Calculated properties

Zr₂LaMg₃ (#123) by mBEEF -> theoretical bandgap 0.0 eV
AlInSb₂ (#156) by r²SCAN -> theoretical bandgap 0.8 eV
B2 AlIr (#221), +1.5% biaxial strain in the (111) plane, other dimensions held by GW (G₀W₀@PBE) -> theoretical bandgap 0.0 eV
Al₅Cu₂NiIr₂ (#8), -3% biaxial strain in the (010) plane by HSE06 -> theoretical bandgap 0.0 eV
HfO₂ (hafnium oxide), two-dimensional (2D) nanosheet by HSE06@PBE -> theoretical bandgap 6.8 eV
Sn₂Te₃ (#1), -0.5% biaxial strain in the (001) plane by HSE06 -> theoretical bandgap 0.6 eV
Bi₃S₃O₂ (#139) by r2SCAN+D3(BJ) -> theoretical bandgap 0.5 eV
WTiNa₂N₄ (#82) by PBEsol0+SOC -> theoretical bandgap 4.2 eV
TiCaH₄ (#166), on the lattice of SrTiH4 by PBEsol -> theoretical bandgap 0.0 eV
ZrTaVMoS8 (Pmm2) by HSE06+D3(BJ) -> theoretical bandgap 0.0 eV
Sc2Se3 (Fddd), +1.5% uniaxial strain along [001] by HSE06 -> theoretical bandgap 1.5 eV; vs lab value: unstrained Sc2Se3 (Fddd): band gap 2.13 eV
stannite-type SnCdCu₂Te₄, -1.5% uniaxial strain along [100] by HSE06 -> theoretical bandgap 0.6 eV
rhombohedral perovskite AlBiO₃, -1% biaxial strain in the (10-10) plane by mBJ -> theoretical bandgap 4.0 eV
Pb₄Au₄YLa₃ (#12), on the lattice of La3YAu4Ge4 by r²SCAN -> theoretical bandgap 0.0 eV
C10H8I2N2Pt (C2/c) by r2SCAN+D3(BJ)-ATM -> theoretical bandgap 1.8 eV
Ti₃ZrB₂ (#1), P1 order with 46% unlike pairs by HISS -> theoretical bandgap 0.0 eV
Ir₂TeSeF₂ (#156), P3m1 order with 25% unlike pairs by r2SCAN+rVV10 -> theoretical bandgap 0.0 eV
Ni₂Ru₄Lu₅Y (#139), at 1.5 GPa by r²SCAN -> theoretical bandgap 0.0 eV
Zn₃BeSe₂Te₂ (#25) by TASK -> theoretical bandgap 2.8 eV
C₂₀H₁₇ClN₂O₄ (#1) by PBEsol0 -> theoretical bandgap 4.9 eV
B-Ta2O5 (C2/c), +0.75% uniaxial strain along [100] by evGW0@r2SCAN -> theoretical bandgap 4.9 eV; vs lab value: unstrained Ta2O5 (Amm2): band gap 4.0 eV (powder, diffuse reflectance)
CuLi₃Cl₄ (#160) by r2SCAN-L -> theoretical bandgap 2.1 eV
LaTaO₄ (lanthanum tantalate) (#36) by optB88-vdW -> theoretical bandgap 3.3 eV
NbHfVS₆ (#146) by optB88-vdW -> theoretical bandgap 0.0 eV
Ge₂C₃ (#12) by r²SCAN -> theoretical bandgap 0.8 eV
Y₄SeO₂ (#166) by HSE06 -> theoretical bandgap 0.0 eV
Ag₃Li (#221), on the lattice of PtAg3 by WC -> theoretical bandgap 0.0 eV
NiAs-type beryllium selenide by HSE06 -> theoretical bandgap 1.1 eV; vs lab value: BeSe (F-43m): band gap 4.2 eV
RbBrF₆ (rubidium hexafluorobromate) (#166) by r²SCAN -> theoretical bandgap 4.0 eV
RuCu2Al3 (P-3m1) by HISS -> theoretical bandgap 0.0 eV
LaPtGa2 (Cmmm), -1.5% biaxial strain in the (010) plane by rMS-RPBEl -> theoretical bandgap 0.0 eV
C₁₀H₈Br₂F₂N₂Pd (#2), at 0.5 GPa by HSE06 -> theoretical bandgap 3.7 eV